LDA predicts that rhombohedral titanium platinum lead silicide Ti2Pt2PbSi (R3m, no. 160) (on the lattice of Ti2Pt2GeSi) has a theoretical E_gap of 0.84 eV.

PBEsol gives cubic Mg2Si (remark: without LO-TO splitting) a top zone-centre optical mode of 282 cm^-1. Measurements on it find a highest zone-centre phonon of 266.9 cm⁻¹ (300 K, infrared-active TO mode).

r2SCAN gives rhombohedral SnCd3SSe3 (R3m, no. 160) (at 1.5 GPa) a theoretical E_gap of 0.00 eV.

r2SCAN predicts that tetragonal ytterbium ruthenium silicide YbRu2Si2 (I4/mmm, no. 139) has an average volume per atom of 16.5 A^3/atom.

PBEsol gives tetragonal scandium gallium aluminum nitride ScGaAlN3 (I4mm, no. 107) (at 10 GPa) a lowest optical phonon frequency at Γ (imaginary shown as negative) of 159.5 cm^-1, a lattice thermal conductivity (κxx + κyy + κzz)/3 at 300 K of 11.04 W m⁻¹ K⁻¹, a basal-plane (⊥ c) lattice thermal conductivity at T = 300 K of 12.47 W m⁻¹ K⁻¹, a phonon thermal conductivity along the c-axis at 300 K of 8.178 W m⁻¹ K⁻¹ and an isotopically pure lattice thermal conductivity κ_pure at 300 K, averaged over x, y and z of 11.07 W m⁻¹ K⁻¹.

MACE-MPA-0 (machine-learned potential) predicts that BaVF6 (R-3m) (remark: doubtful: the cell is unstable against strain in DFT) has a B0 of 44 GPa.

r2SCAN gives MgHg2O3 (Pmm2) (remark: without LO-TO splitting) a top zone-centre optical mode of 576 cm^-1.

HSE06 gives rhombohedral scandium selenide Sc2Se3 (R-3c, no. 167) a theoretical E_gap of 2.04 eV. In experiments on Sc2Se3 (Fddd), the band gap is 2.13 eV.

HSE06+D3 gives rhombohedral gallium lead bromide Ga2PbBr6 (R3, no. 146) an a of 6.995 angstrom, a c-axis length of 22.75 angstrom, a mass per unit volume of 4.269 g/cc and a ⟨dNN⟩ of 2.472 angstrom.

PBEsol predicts that tetragonal beryllium zinc cadmium sulfide BeZn2CdS4 (P-42m, no. 111) has a theoretical Eg (direct) of 2.147 eV.

DD-r2SCANH predicts that wurtz-kesterite Cu2ZnSiS4 has a theoretical E_gap of 3.27 eV. Experimentally, Cu2ZnSiS4 (orthorhombic, wurtzite-derived, Pmn21) has a band gap of 2.94 eV.

PET-OMAD-S (machine-learned potential) predicts that tetragonal Nb-Zn-Al compound NbZn2Al (P4/mmm, no. 123) (remark: without LO-TO splitting) has a top zone-centre optical mode of 324 cm^-1.